DFT results

Measurements on Sb2Te3 (R-3m) at ambient pressure find a shear modulus of 18 GPa (polycrystal, 300 K, resonant ultrasound) and a Young's modulus of 45 GPa (polycrystal, 300 K, resonant ultrasound). LDA gives rhombohedral Sb2Te3 (R-3m) (pressurized to 4.5 GPa) a shear modulus (Hill average) of 36.51 GPa, a Young's modulus (Hill average) of 92.97 GPa, an elastic constant C11 of 113.8 GPa, an elastic constant C12 of 35.36 GPa, an elastic constant C13 of 54.55 GPa and an elastic constant C33 of 98.92 GPa.

LAK predicts that monoclinic TaSi5C2Ge4 (Pm) (remark: doubtful) has a density of states within about 0.4 eV of the Fermi level of 0.245 states/eV per atom.

When Fe (bct, I4/mmm) is measured, the saturation moment per atom is 2.2 μB (40 K, 0.8 nm film on MgO(001), Au capped, polarised neutron reflection). r2SCAN gives tetragonal Fe (I4/mmm) ((001) plane strained biaxially by +0.8%) a magnetic moment of 0.0 μB/atom.

PBEsol gives Pt2GeSi (Pmn21) (-0.5% biaxial strain in the (010) plane) a volume of 15 Å³/atom.

Experimentally, CdCr2S4 (Fd-3m) has a saturation moment per atom of 0.843 μB (spinel). PW91 predicts that spinel CdCr2S4 has a magnetic moment of 0.9 μB/atom.

r2SCAN predicts that Ga3AlB2P6 (Cm) (remark: doubtful: it includes the strain energy of another functional's geometry) has a formation energy of -0.4 eV/atom.

PBEsol gives monoclinic CSi3 (P21/m) (remark: without LO-TO splitting) a highest zone-center phonon of 813 cm-1.

PET-MAD-S 1.6 (machine-learned potential) gives CdHgSe2 (P3m1) (-1.5% biaxial strain in the (11-20) plane) an energy relative to the unstrained cell of 2.404 meV/atom and a mean in-plane stress, positive in tension of -0.879 GPa.

revTPSS predicts that tetragonal LuPb2AsSe6 (P4/mmm) has a theoretical band gap of 0.0 eV.

SevenNet-l3i5 (machine-learned potential) gives cubic Y4PN3 (Pm-3m) a lowest optical phonon at the zone centre (negative if imaginary) of 12.85 cm⁻¹.

MACE-MPA-0+D3(BJ) (machine-learned potential) gives tetragonal PbTiO2Te (P4/mmm) a lowest optical phonon at the zone centre (negative if imaginary) of -441.2 cm⁻¹.

In experiments on W (Im-3m), the bulk modulus is 323 GPa (bcc). WC predicts that body-centered cubic W has a bulk modulus of 322 GPa.

PBE0 predicts that monoclinic ordered In0.75Al0.25As (Cm) has a theoretical smallest direct gap of 1.622 eV.

PBEsol gives cubic ordered Hg0.75Zn0.25 (Pm-3m) a lattice constant a of 4.373 Å, a density of 13.25 g/cm³ and a mean distance to the nearest neighbour of 3.092 Å.

LDA gives WPI (P-6m2) a theoretical band gap of 0.0 eV.

PBE predicts that SnCSi2O8 (P3m1) has a theoretical band gap of 2.7 eV.

BLYP gives an ultrathin sheet of tantalum sulfide (TaS2) a density of states within about 0.2 eV of the Fermi level of 0.806 states/eV per atom.

PBEsol gives Mn3SO6 (R3) a volume of 10 Å³/atom.

GFN1-xTB (tight binding) predicts that orthorhombic ordered Mo0.75W0.25S2 (Imm2) ((010) plane strained biaxially by -1%) (remark: doubtful: it relaxed to a cell whose proportions differ from the given one's by over 8%) has an energy relative to the unstrained cell of 2.204 meV/atom and a mean in-plane stress, positive in tension of -2.063 GPa.

In experiments on LuPO4 (I41/amd), the optical gap is 8.6 eV (host exciton creation energy). HSE06@PBE predicts that zircon-type LuPO4 (I41/amd) has a theoretical band gap of 8.0 eV.

PBEsol gives orthorhombic ordered Ta0.5Nb0.5HfGe2 (Pmmm) ((001) plane strained biaxially by +1.2%) a density of states within about 0.2 eV of the Fermi level of 0.488 states/eV per atom, an energy relative to the unstrained cell of 2.371 meV/atom and a mean in-plane stress, positive in tension of 2.087 GPa.

rev-vdW-DF2 gives trigonal AlB2N3 (P3m1) (remark: doubtful: the cell's symmetry or starting geometry may have kept it from a lower structure) a lattice constant a of 2.621 Å, a lattice constant c of 17.67 Å, a density of 2.864 g/cm³, a mean distance to the nearest neighbour of 1.623 Å, a shortest distance from N to its first shell of neighbours of 1.513 Å and a longest distance from N to its first shell of neighbours of 1.846 Å.

When unstrained Cu2ZnSnS4 (I-4) is measured, a = 5.434, c = 10.838 Å (single crystal, off-stoichiometric, Cu/(Zn+Sn)=0.99, Zn/Sn=0.90) and the density is 4.404 g/cm³ (single crystal). PBEsol gives kesterite Cu2ZnSnS4 (-0.75% uniaxial strain parallel to [001]) a lattice constant a of 5.392 Å, a lattice constant c of 10.68 Å, a density of 4.700 g/cm³, a mean distance to the nearest neighbour of 2.301 Å, a shortest distance from Cu to its first shell of neighbours of 2.273 Å and a longest distance from Cu to its first shell of neighbours of 2.275 Å.

vdW-DF-C09 predicts that monoclinic ordered W0.5Mo0.5S1.5Te0.5 (P21/m) has a formation energy of -0.9 eV/atom.